Task: estimate the GGA-PBE result for a (11-20)-oriented ordered Mg0.5Zn0.5O surface [R-3m, rhombohedral] (4.6-Å-thick slab).
Answer: computed band gap 0.2 eV
In experiments on Mg0.5Zn0.5O (alloy), the band gap is 4.5 eV (film).

Q: What does GGA-PBEsol give for ordered Ga0.75Al0.25N [Cm, monoclinic]?
A: The computed band gap is 2.4 eV.
As measured, Ga0.75Al0.25N (alloy) has an optical gap of 4.2 eV (film, nanostructure, 10 K, approximate absorption edge, waveguide layer in GaN quantum dot heterostructure, photoluminescence excitation).

Q: What does HSE give for the (110) face of silver gallium ditelluride (AgGaTe2) [I-42d, tetragonal] (8.9-Å-thick slab)?
A: The computed band gap is 2.0 eV.
Measurements on bulk AgGaTe2 (chalcopyrite, I-42d) find a band gap of 1.35 eV.

Task: estimate the r²SCAN result for a (001)-oriented N2NbTi surface [I41/amd, tetragonal] (6.4-Å-thick slab).
Answer: computed band gap 0.0 eV

Q: What does HSE06@PBE give for a sheet of InGaSeTe [P3m1] (3 layers)?
A: The computed band gap is 0.9 eV.

Q: What does LDA give for aluminium arsenate (AlAsO4) [I-4, tetragonal]?
A: The computed band gap is 4.3 eV.

Task: estimate the HSEsol result for the (11-20) face of indium(III) nitride (InN) (7.1-Å-thick slab).
Answer: computed band gap 1.2 eV
Experiment gives bulk InN (P63mc) a band gap of 0.7 eV (approximate).

Task: estimate the GFN1-xTB (tight binding) result for ordered Si0.625Ge0.375 [P-43m, cubic].
Answer: computed band gap 0.2 eV

Task: estimate the HSE06@PBE result for silicon dioxide (SiO2) [I-4, tetragonal].
Answer: computed band gap 7.5 eV
In experiments on SiO2 (α-quartz, P3121), the band gap is 8.9 eV.

Task: estimate the HSE result for the (11-20) surface of Ge3Si [P3m1] (10.0 Å film, hydrogen-capped).
Answer: computed band gap 1.8 eV

Q: What does HSE06@PBE give for ordered Cd0.5Mg0.5Te [P3m1, trigonal]?
A: The computed band gap is 2.1 eV.

Task: estimate the GGA-PBE result for the (010) surface of NiSi [Pmmn] (14.7 Å film).
Answer: computed band gap 0.0 eV
As measured, bulk NiSi (Pnma) has a band gap of 0 eV (a metal, no gap).

Task: estimate the r²SCAN result for ordered Ge0.25Si0.75O2 [Cmmm, orthorhombic].
Answer: computed band gap 4.3 eV

Q: What does r²SCAN give for a (110)-oriented As4Mo5 surface [I4/m, tetragonal] (20.3-Å-thick slab)?
A: The computed band gap is 0.0 eV.

Task: estimate the HSE06@PBE result for bismuth fluoride (BiF3) [Pm-3m, cubic].
Answer: computed band gap 4.1 eV

Q: What does GLLB-SC give for a (110)-oriented cubic cadmium(II) fluoride surface (11.2-Å-thick slab)?
A: The computed band gap is 6.4 eV.
Experimentally, bulk CdF2 (Fm-3m) has a band gap of 7.8 eV (an indirect gap, at an unstated temperature).